First-principles data

CTa2, (11-20) film, about 8 Å thick, with Cr for the outermost Ta
functional: DFT (LDA)
vacuum work function: 4.47 eV

Ti$_{2}$TaZn$_{6}$ (P6/mmm)
functional: PET-MAD-S 1.6 (machine-learned potential)
stiffness matrix element C44: 58.62 GPa
Poisson's ratio (Voigt–Reuss–Hill average): 0.266
longitudinal sound velocity v$_{l}$ (polycrystalline): 4.702 km/s
transverse acoustic velocity v$_{T}$ in polycrystalline form: 2.656 km/s
θ$_{D}$ from elastic constants: 357.6 K

LaRuIrP$_{2}$ (P4/nmm), (100) face, 8.4 Å thick film
functional: DFT-r2SCAN
density of states within about 0.2 eV of the Fermi energy: 0.542 states/eV per atom

PbFe$_{2}$HfO$_{6}$ (Pmn2$_{1}$), (010) face, 11.1 Å thick film
functional: DFT-r2SCAN
remark: not the ground state
largest local magnetic moment (spin contribution): 4.037 Bohr magnetons

BaZn$_{6}$Si$_{2}$ (P4/mmm), Hg$_\text{Zn}$ defect (12-fold site), 1 out of 24
functional: r2SCAN+D4
remark: doubtful
density of states within about 0.4 eV of the Fermi energy: 0.251 states/eV per atom

hexagonal perovskite NaBa$_{3}$Ru$_{2}$O$_{9}$, Ir$_\text{Ru}$ defect, 1 out of 4
functional: DFT-r2SCAN
remark: not the ground state; doubtful
total spin moment m$_{s}$ of the cell: 5 Bohr magnetons
largest local magnetic moment (spin contribution): 1.496 Bohr magnetons

MgRuGa, (110) film, about 14 Å thick, with In for the outermost Ga
functional: SG4
density of states within about 0.2 eV of the Fermi energy: 0.648 states/eV per atom

Sc$_{4}$GeBiTe$_{2}$ (P2/m)
functional: DFT-PBEsol
formation energy per atom: -1.02 eV per atom

hexagonal LiO (P6$_{3}$/mmc)
functional: DFT-PBEsol
unit-cell edge length a: 3.123 Å
c: 7.564 Å
experiment: a = 3.142, c = 7.65 Å (experimental geometry quoted from Föppl)

GdSnO (P4/nmm), V$_\text{Gd}^{0}$ defect, periodic cell with 24 atoms
functional: DFT-HSE06
remark: doubtful
density of states within about 0.4 eV of the Fermi energy: 0.259 states/eV per atom

Rb4KH5 (R-3m)
functional: SevenNet-0 (machine-learned potential)
formation energy per atom: -0.20 eV per atom

In$_{3}$Ga$_{3}$STe$_{5}$ (Cm)
functional: DFT (LDA)
average electron effective mass: 0.25 mₑ

Pt2AgZn2 (P4/mbm), (100) surface, 11.0 Å film
functional: HSEsol
calculated energy gap: 0.00 eV

LiHf$_{2}$N$_{3}$ (C2/m)
functional: PET-OMat-S (machine-learned potential)
cell volume per atom: 11.6 Å³/atom

AgBC$_{4}$N$_{4}$ (P$\bar{4}$3m), Al$_\text{B}$ defect, 1 out of 4
functional: DFT-r2SCAN
substitution energy: -0.09 eV

CrPd$_{3}$Au (C2/c), (110) face, 8.6 Å thick film
functional: DFT-HSE06
remark: not the ground state
vacuum work function: 4.83 eV

BaRhTeO$_{6}$ (P312)
functional: DFT-PBEsol
remark: without LO-TO splitting
highest phonon wavenumber at q = 0 (without LO–TO splitting): 645 1/cm

Ag$_{2}$Au$_{6}$Ga$_{2}$Sb (Cm)
functional: DFT-PBEsol
cell volume per atom: 17.5 Å³/atom

Sc$_{2}$In$_{3}$GaN$_{6}$ (Pm), In$_\text{Sc}^{0}$ defect (site 2 of 2), 24-site supercell, all Δμ = 0 relative to the elemental phases
functional: DFT-r2SCAN
formation energy: 4.43 eV

SrAuZn2Ge (Fmm2)
functional: DFT-HSE06
calculated energy gap: 0.00 eV

ZrTaN3 (Pnma), Ge substituting for Ta, 1 in 8
functional: DFT-r2SCAN
substitution energy: 5.50 eV

SnS$_{2}$ (I4$_{1}$/amd), Ir$_\text{Sn}$ defect, 1 out of 8
functional: r2SCAN+D3(BJ)
substitution energy: 0.40 eV

Hf$_{2}$PdCu (P4/mmm)
functional: DFT-PBEsol
density of states within about 0.4 eV of the Fermi energy: 0.896 states/eV per atom

AgZnVO4, (100) film, about 8 Å thick
functional: HISS
calculated energy gap: 4.25 eV